Simulation summary

formula; space group; case; theory; remark; energy of formation [eV/atom]; lab value
monoclinic KLiTaNbO6; C2; -; r2SCAN; doubtful: it includes the strain energy of another functional's geometry; -2.82; -
gamma-CuTi-type TiAg; -; -; PET-OMAD-S (machine-learned potential); -; -0.07; formation enthalpy = -3.199 kJ/mol (powder, direct synthesis calorimetry)
hexagonal NiAg; P-6m2; -; r2SCAN; -; 0.34; -
rhombohedral In2SeS; R3m; -; PBE+D3(BJ); -; -0.54; -
Heusler NbRu2Al; -; -; PBE; -; -0.65; -
In2Al6As5N3; Pm; -; PET-MAD-S 1.6 (machine-learned potential); -; -0.55; -
monoclinic HfTi5N6; C2/m; -; MACE-MPA-0 (machine-learned potential); -; -1.78; -
GaNbS2Se2; Pm; sheet, 1 layer; r2SCAN+rVV10; doubtful: it includes the strain energy of another functional's geometry; -0.69; -